Q: What does DFT (r2SCAN) give for rhombohedral InB$_3$P$_3$Sb [R3m, No. 160] (remark: without LO-TO splitting)?
A: The top zone-centre optical mode is 750 cm-1.

Task: estimate the SevenNet-0 (machine-learned potential) result for orthorhombic Y$_2$OS$_2$ [Ibam, No. 72].
Answer: atomic volume 20 Å³/atom
Measurements on Y2OS2 (P21/c) find a volume of 19.20 Å³/atom (293 K, diffraction).

Task: estimate the DFT (r2SCAN) result for cubic GaCoIrSc [F$\bar{4}$3m, No. 216] (remark: without LO-TO splitting).
Answer: top zone-centre optical mode 293 cm-1

Task: estimate the PET-MAD-S 1.6 (machine-learned potential) result for RbK2P [Fm-3m].
Answer: B$_0$ 18 GPa